Benchmark for C14H10CdN6S2 (P-1)

### Volume
| source | value | notes |
|---|---|---|
| r2SCAN+rVV10 | 11.44 Å³/atom | calculated |
| expt. | 12.09 Å³/atom | 294 K, diffraction |